1. V5Si3 (No. 140): rev-vdW-DF2 mean atomic volume 12.9 Å³/atom; vs expt.: volume 13.21 Å³/atom (diffraction)